Simulation summary

Experimentally, ZrSe2 (P-3m1) has an electron affinity of 5.02 eV ((001) face, photoemission threshold minus known band gap). With vdW-DF-cx, we obtain for an atomically thin sheet of ZrSe2 (zirconium(IV) selenide) (R-3m) (2 layers) a conduction band minimum below the vacuum level of 5.23 eV.
Calculations on the point defect S_Se in Ba2Ag2NiO2Se2 (I4/mmm) (1 in 8) with PBEsol yield an electronic DOS in a window of about ±0.4 eV centered on the Fermi energy of 0.533 states/eV per atom, a spin polarization ratio near the Fermi energy of -45.58 %, a total magnetic moment per cell of 4.274 μ_B and a maximum atom-resolved spin moment of 0.909 μ_B.
With PET-OMAD-S (machine-learned potential), we obtain for a neutral Ag-on-Au antisite (next to 3 Ag, 7 Au and 2 Pt) in PtAu4Ag (Cmc21) (36-atom cell, from the pure elements) a formation energy of -0.03 eV.
Calculations on a (010)-oriented Cd2P3I surface (C2/c) (4.6 Å film) with HSE06 yield an ionization potential (IP) of 4.66 eV.
Calculations on the point defect Cl_O in BaSr3Sb2O (I4mm) (1 in 5) with HSE06 yield a calculated largest energy gap near the Fermi level of 1.338 eV and a calculated ε(lowest unoccupied) − ε(highest occupied) of 0.000 eV.
Calculations on the point defect Bi_Y in YTaN2 (Pnma) (1 in 8) with PET-OMAD-S (machine-learned potential) yield an energy of substitution of 6.16 eV.
With GAM, we obtain for orthorhombic CuGeO3 (Pmma) (remark: not the ground state) a calculated ε(lowest unoccupied) − ε(highest occupied) of 0.000 eV.
With r²SCAN, we obtain for a neutral Cu-on-Ge antisite in Cu5Ge (C2/m) (36-atom cell, Cu-rich) a formation energy of 0.02 eV.
Calculations on the neutral point defect V_O (site 4 of 4) in Mg2CuAs2O8 (P-1) (26-atom cell) with DD-r2SCANH yield a calculated ε(lowest unoccupied) − ε(highest occupied) of 4.978 eV, a total magnetic moment per cell of 2 μ_B and a maximum atom-resolved spin moment of 0.807 μ_B.
Calculations on a (010)-oriented TiTaW2 surface (Imm2) (6.8 Å film) with WC (remark: doubtful: it includes the strain energy of another functional's geometry) yield a surface energy σ of 2.92 J m⁻².
With PBEsol, we obtain for the (100) surface of LaIrGe2Si (I4mm) (6.6 Å film) (remark: doubtful) an electronic DOS in a window of about ±0.2 eV centered on the Fermi energy of 0.430 states/eV per atom.
With PBEsol, we obtain for W substituting for Cu in Cu3N (Pm-3m) (1 in 24) (remark: doubtful: the moment doesn't fit the electron count, so bands are partly filled on this k-mesh) a total magnetic moment per cell of 1.444 μ_B and a maximum atom-resolved spin moment of 0.512 μ_B.
With LDA, we obtain for the neutral point defect Cu_i in In2MnZr2S6 (C2/m) (33-atom cell) (remark: not the ground state) a total magnetic moment per cell of 14 μ_B and a maximum atom-resolved spin moment of 4.148 μ_B.
Calculations on MgNiSi (P4/nmm) with r²SCAN yield a mean atomic volume of 14.9 Å3/atom.
With TM, we obtain for Sn substituting for Mg (4-fold site) in Ba2Mg3In4Al (C222) (1 in 9) (remark: doubtful: it includes the strain energy of another functional's geometry) an energy of substitution of -0.45 eV.
When CdS0.6Te0.4 (alloy) is measured, the optical gap is 1.54 eV (film, direct allowed transition, Tauc plot). With HSE06, we obtain for Cd5S3Te2 (Cm) a calculated largest energy gap near the Fermi level of 0.701 eV and a calculated ε(lowest unoccupied) − ε(highest occupied) of 0.701 eV.
With r2SCAN+rVV10, we obtain for an atomically thin sheet of 2H-niobium(IV) telluride (P6_3/mmc) (3 layers) an electronic DOS in a window of about ±0.2 eV centered on the Fermi energy of 0.934 states/eV per atom.
With SevenNet-0 (machine-learned potential), we obtain for PtPdTe2Se2 (Pc) a lowest zone-center optical phonon frequency (negative if imaginary) of 30.70 cm^-1.
Calculations on the point defect Na_Ge in alpha-PbO2-type germanium oxide (Pbcn) (1 in 16) with AM05 (remark: doubtful: it includes the strain energy of another functional's geometry) yield an energy of substitution of 7.25 eV.
With HSE06, we obtain for the neutral point defect V_Mn (10-fold site) in BaSr2Mn2Si4O14 (C2) (46-atom cell) (remark: doubtful: the result may have an error that comes from the set-up or the analysis) an avg. 1NN radial relaxation around the defect (+ outward, − inward) of 0.189 Å.
With OFR2, we obtain for the point defect Ge_Al (13-fold site) in Rh2CuAl8 (C2/m) (1 in 24) an electronic DOS in a window of about ±0.4 eV centered on the Fermi energy of 0.272 states/eV per atom.
With PET-OMat-S (machine-learned potential), we obtain for Pd2ZrSi2 (I4/mmm) a mean atomic volume of 16.0 Å3/atom.
Calculations on ZrReSe4 (P-1) with r2SCAN+D3(BJ) yield a cell parameter a of 6.696 Å, a cell parameter along the b axis of 6.947 Å and a lattice constant c of 7.013 Å.
With BEEF-vdW, we obtain for Gd3Pd3CdSn2 (Amm2) (remark: doubtful: it includes the strain energy of another functional's geometry) an excess enthalpy over a mechanical mixture of P-62m GdPdSn and P-62m GdPdCd of 9.895 meV/atom.
Calculations on the neutral point defect Li_i in SiGe (Pmmn) (32-atom cell) with r²SCAN yield a maximum atomic displacement in the host lattice of 0.063 Å.
With mBEEF, we obtain for CaBi2O4 (R-3m) a mh* (harmonic average over directions) of 1.366 m_0.
Calculations on WMoS2Se2 (C2/m) with rev-vdW-DF2 (remark: doubtful) yield an electron effective mass m* of 0.65 m_0.
With LDA, we obtain for the point defect Hg_Al (site 5 of 5) in CoPtNi3Al5 (P4mm) (1 in 20) an electronic DOS in a window of about ±0.4 eV centered on the Fermi energy of 0.473 states/eV per atom.
Calculations on the (010) face of BiInO3 (bismuth indate) (Pna2_1) (11.3 Å film) with r2SCAN+D3(BJ) yield a conduction band minimum below the vacuum level of 2.85 eV.
With PBEsol, we obtain for SrPb2SnO (P4/mmm) a S-wave velocity of the polycrystalline material of 1.917 km/s and a Debye temperature from elastic wave velocities of 217.3 K.
Calculations on baddeleyite-type TaNO with r²SCAN yield an E_f of -2.20 eV/atom.
With PBEsol, we obtain for AuSnBi2 (Pmmn) an E_f of -0.01 eV/atom.